| Formula | Symmetry | Case | Theory | Remark | Volume [Å³/atom] | expt. |
|---|---|---|---|---|---|---|
| Sc$_{2}$O$_{2}$Te | P$\bar{3}$m1, #164 | - | MACE-MPA-0 (machine-learned potential) | - | 16.1 | - |
| In$_{7}$N$_{3}$Sb$_{4}$ | R3, #146 | - | HSE06 | - | 24.4 | - |
| TaNbCo2Si2 | P-4m2 | - | PBEsol | - | 14.4 | - |
| Sc$_{4}$TiNbIn$_{6}$ | I4/mmm, #139 | - | HISS | - | 21.2 | - |
| Mo$_{3}$Cu$_{2}$Al | P4/mmm, #123 | - | PET-OMat-S (machine-learned potential) | - | 14.3 | - |
| AgCN | P6mm, #183 | - | rev-vdW-DF2 | - | 17.5 | - |
| Ga$_{2}$Al$_{2}$PN$_{3}$ | P3m1, #156 | - | PET-MAD-S 1.6 (machine-learned potential) | - | 12.9 | - |
| BP | P6$_{3}$/mmc, #194 | at 2 GPa | HSE06 | - | 10.0 | BP (F-43m) at ambient pressure: volume 11.68 Å³/atom (diffraction) |
| AlNbO$_{4}$ | P2/c, #13 | -1% biaxial strain in the (100) plane | r²SCAN | - | 9.9 | - |
| GaAl$_{4}$P$_{2}$As$_{3}$ | I$\bar{4}$m2, #119 | - | GFN1-xTB (tight binding) | - | 21.8 | - |
| SrSe$_{2}$ | C2/c, #15 | - | PBEsol | - | 28.2 | - |
| Mg$_{2}$Hg$_{2}$TeSe$_{3}$ | Fmm2, #42 | - | B3LYP+SOC | - | 30.6 | - |
| Na$_{2}$InAlSeS$_{3}$ | P1, #1 | - | r²SCAN+SOC | - | 25.3 | - |
| MnHfN$_{2}$ | P3m1, #156 | - | SCAN+rVV10 | doubtful: a missing or small moment may come from starting with too little spin, or none | 10.8 | - |
| Sn$_{6}$SeTe$_{5}$ | C2/m, #12 | - | PET-OMAD-S (machine-learned potential) | - | 30.2 | - |
| MgZnTe$_{2}$ | P3m1, #156 | - | PET-OMAD-S+D3(BJ) (machine-learned potential) | - | 29.4 | - |
| Ga$_{4}$P$_{3}$Sb | Amm2, #38 | - | PET-MAD-S 1.6+D3(BJ) (machine-learned potential) | - | 21.9 | - |
| LaPtN | P42/mmc | - | PBEsol | - | 17.8 | - |
| LiSrP | P4/nmm, #129 | - | PET-OMat-S (machine-learned potential) | - | 21.8 | - |
| PbSi$_{2}$Ge$_{3}$ | P3m1, #156 | - | LDA | - | 23.1 | - |
| RbCsHgTe | F$\bar{4}$3m, #216 | - | PBEsol | - | 40.3 | - |
| Cu₂IrMn | I4/mmm, #139 | - | SevenNet-0 (machine-learned potential) | - | 13.1 | - |
| ScPt$_{2}$Zn | I4/mmm, #139 | - | PET-MAD-S 1.6 (machine-learned potential) | - | 15.7 | - |
| In2GaAlP4 | P3m1 | at 2 GPa | optB88-vdW | - | 23.1 | - |